Formula, Symmetry, System, measured, Theory, Remark, Result
CuSbCl2I2, P3m1, under 3 GPa, -, PBE+D3(BJ), -, mass density 5.558 g/cc; mean nearest-neighbour (NN) spacing 2.757 Å; average Cu-site bond length (3 nearest neighbors) 2.672 Å
BaSe3, P-421m, -3% uniaxial strain along [100], -, DFT (PBEsol), -, lowest Γ-point phonon frequency excluding acoustic modes (imaginary reported as negative) 60.24 cm-1
hafnium zirconate, Cmmm, -, -, vdW-DF-cx, -, relative energy E_rel (reference: I41/a structure) 52.59 meV atom⁻¹
TiGe, F-43m, at the lattice parameters of SnGe, -, DFT (PBE), -, incompressibility 27 GPa
InB5N2Sb4, P3m1, -, -, r2SCAN meta-GGA, -, mass density 5.860 g/cc; mean nearest-neighbour (NN) spacing 1.986 Å; unit-cell edge length a 3.586 Å; c-axis lattice parameter 17.40 Å; mean first-shell distance at the N site 1.886 Å
CdFe2Tb3, Fd-3m, -, -, DFT (PBE), -, V/N 22.5 Å3/atom
GaIn3Se3S, P3m1, under biaxial strain of +1% in the (0001) plane, -, HSE06 hybrid DFT, -, calculated minimum vertical band gap 1.044 eV
Mg4SSe3, Pm, uniaxially strained by -3.6% along [001], -, HSE06@PBE, -, calculated minimum vertical band gap 3.641 eV
CdHf2, I4/mmm, -, -, DFT (PBE), -, DOS near E_F (about ±0.2 eV) 0.678 states/eV per atom; Fermi velocity averaged over the Fermi surface 3.329 10⁵ m/s
Hf3Ti3N8, Imm2, -, -, DFT (PBE), without LO-TO splitting, ω_max(Γ) 811 cm-1
HfTi2CN2, P3m1, under biaxial strain of +2.4% in the (0001) plane, -, PET-OMat-S (machine-learned potential), -, strain-induced change in total energy 18.51 meV atom⁻¹; mean in-plane normal stress in the tension-positive convention 11.42 GPa
hafnium(IV) sulfide, -, 2D form, -, DFT (PBEsol), -, electron effective mass 0.40 mₑ
SnSi3, P3m1, under biaxial strain of +1.6% in the (0001) plane, -, DFT (PBE), -, unit-cell edge length a 4.120 Å; c-axis lattice parameter 6.693 Å; mass density 3.425 g/cc; mean nearest-neighbour (NN) spacing 2.453 Å; minimum distance from Si to its nearest neighbors 2.380 Å; maximum distance from Si to its first-shell neighbors 2.633 Å
α-selenium(I) bromide, -, under 4 GPa, -, HSE06@PBE, -, calculated minimum vertical band gap 1.783 eV
AlNiCoFe, P4mm, shear strain of +1.5% between the [100] and [001] directions, -, DFT-LDA, -, DOS near E_F (about ±0.2 eV) 0.873 states/eV per atom; Fermi velocity averaged over the Fermi surface 2.483 10⁵ m/s; spin polarisation in the vicinity of the Fermi level -58.41 %; maximum local spin moment 2.913 μB
TbAl4, Imma, -1% biaxial strain in the (001) plane, -, DFT (PBEsol), -, net spin moment 1.15 μB per atom
GeY2Sb2Te7, P3m1, under biaxial strain of -1.5% in the (0001) plane, -, rev-vdW-DF2, -, unit-cell edge length a 4.233 Å; c-axis lattice parameter 24.29 Å; mass density 6.110 g/cc; mean nearest-neighbour (NN) spacing 2.994 Å; minimum distance from Y to its nearest neighbors 2.990 Å; maximum distance from Y to its first-shell neighbors 3.137 Å
Ni3Co3Cu2, P4mm, -, -, DFT (PBE), -, DOS near E_F (about ±0.2 eV) 1.119 states/eV per atom; spin polarisation in the vicinity of the Fermi level -69.01 %; maximum local spin moment 1.713 μB
hexagonal silver nickel oxide, P63/mmc, -, AgNiO2 (R-3m): volume 11.45 Å³/atom (diffraction), MACE-MPA-0 (machine-learned potential), -, V/N 11.9 Å3/atom
Al3Ga3AsP5, P1, under 2 GPa, -, DFT-LDA, -, electron effective mass 0.39 mₑ
MgZr2N3Br, P4/mmm, on the lattice of MgZr2N3I, -, optB86b-vdW, -, DOS near E_F (about ±0.2 eV) 0.256 states/eV per atom
yttrium zirconate, Fd-3m, -, -, r2SCAN+rVV10, -, V/N 13.0 Å3/atom
PbVN2, R-3m, at 4 GPa, -, DFT (PBEsol), -, Fermi velocity averaged over the Fermi surface 4.307 10⁵ m/s
ZnO, F-43m, -, "ZnO (hexagonal, P63mc): bulk modulus 143.5 GPa (single crystal, 293 K, Reuss value from single-crystal elastic constants)", DFT (PBE), -, incompressibility 130 GPa
RhNiMo6, Pm-3, under biaxial strain of +2% in the (110) plane, -, PET-OMAD-S (machine-learned potential), -, strain-induced change in total energy 12.85 meV atom⁻¹; mean in-plane normal stress in the tension-positive convention 6.931 GPa
NbVS4, P2/m, -, -, r2SCAN meta-GGA, -, DOS near E_F (about ±0.2 eV) 0.390 states/eV per atom; spin polarisation in the vicinity of the Fermi level 58.52 %; maximum local spin moment 1.466 μB
BaYMn2O5, P4/mmm, -2.4% uniaxial strain along [001], "unstrained BaYMn2O5 (P4/nmm): ordered moment 3.91 μB (for Mn, powder neutron diffraction)", BLYP, not the ground state, DOS near E_F (about ±0.2 eV) 0.303 states/eV per atom; spin polarisation in the vicinity of the Fermi level -2.38 %; maximum local spin moment 3.319 μB
protactinium(V) oxybromide, C2/m, -, volume 27.98 Å³/atom (diffraction), CHGNet 0.3.0+D3(BJ) (machine-learned potential), -, V/N 29.2 Å3/atom
VCoAgO4, Pnma, -, -, PBE+U, -, maximum local spin moment 2.720 μB
FeBC, P63mc, "+1% (11-20) biaxial strain, out-of-plane dimension fixed", -, DFT (PBE), -, mean nearest-neighbour (NN) spacing 1.751 Å; minimum distance from Fe to its nearest neighbors 2.032 Å; maximum distance from Fe to its first-shell neighbors 2.373 Å
ReMoWS6, -, "2D form, uniaxial ΔL/L_0 = +1.2% along the in-plane direction orthogonal to a shortest lattice vector", -, PET-OMat-S (machine-learned potential), -, strain-induced change in total energy 1.650 meV atom⁻¹; uniaxial stress (tension positive) 1.468 N/m
magnesium tin nitride, R3m, under 5 GPa, -, DFT (PBE), without LO-TO splitting, ω_max(Γ) 666 cm-1